Task: estimate the r2SCAN meta-GGA result for Ta2ZrO7 [Cm, no. 8].
Answer: density ρ 6.62 g/cm³, energy above the lowest-energy combination of other phases 39 meV per atom and atomization energy per atom 7.40 eV/atom

Q: What does r2SCAN meta-GGA give for Y8Rh3Pd21 [Fm-3m]?
A: The heat of formation is -0.8 eV/atom.

Task: estimate the r2SCAN+rVV10 result for Ni2GaSn [Pmn21].
Answer: heat of formation -0.2 eV/atom

Q: What does HSE06 hybrid DFT give for Cs4In3AlSi2P8 [P222]?
A: The calculated band gap is 1.5 eV.

Task: estimate the r2SCAN meta-GGA result for VNb4Ti4Na2N11 [R-3m, no. 166].
Answer: heat of formation -1.4 eV/atom

Task: estimate the r2SCAN+rVV10 result for WCu2Te4 [P-42m, no. 111].
Answer: magnetization M 0.0 Bohr magnetons per atom

Task: estimate the r2SCAN meta-GGA result for the Hf6Y5La2N15(110) surface [C2/m, no. 12].
Answer: surface energy 1.7 J/m^2

Q: What does r2SCAN meta-GGA give for the (112) surface of zirconium monosilicide (ZrSi) [I41/amd, no. 141]?
A: The work function Φ is 4.2 eV.

Task: estimate the HSE06 hybrid DFT result for N3S4O2F [P21/c, no. 14].
Answer: calculated E_g (direct) 2.97 eV

Q: What does HSEsol give for Ta7BiCs8Si8S40 [P1, no. 1]?
A: The calculated E_g (with SOC) is 0.90 eV, the density ρ is 4.03 g/cm³ and the energy above the lowest-energy combination of other phases is 41 meV per atom.

Task: estimate the HSE06 hybrid DFT result for ThPd2La4Te8 [Pm, no. 6].
Answer: calculated band gap 0.5 eV

Task: estimate the derived from HSE06, and from the study of a defect (r2SCAN, against HSE06's band edges) result for Be_B in Na2B7C2N4H3 [Pm, no. 6].
Answer: energy distance of the dopant acceptor level from the valence or conduction band edge, whichever is closer 0.72 eV

Q: What does HSE06 hybrid DFT give for Cd3MgTe4 [P-43m, no. 215]?
A: The calculated E_g (direct) is 1.99 eV and the calculated E_g (with SOC) is 1.69 eV.

Task: estimate the r2SCAN meta-GGA result for Ti2O3 [Immm].
Answer: compression modulus 196 GPa
Experimentally, Ti2O3 (R-3c) has a bulk modulus of 208 GPa.

Task: estimate the r2SCAN meta-GGA result for Zr10Cu4Lu5N20 [C2/m, no. 12].
Answer: modulus of rigidity 54 GPa and elastic modulus (E) 146 GPa

Task: estimate the r2SCAN meta-GGA result for KBBF (KBe2(BO3)F2) [R32, no. 155].
Answer: compression modulus 54 GPa
Measurements on KBe2(BO3)F2 (R32) find a bulk modulus of 32 GPa (synchrotron powder XRD to 9.7 GPa).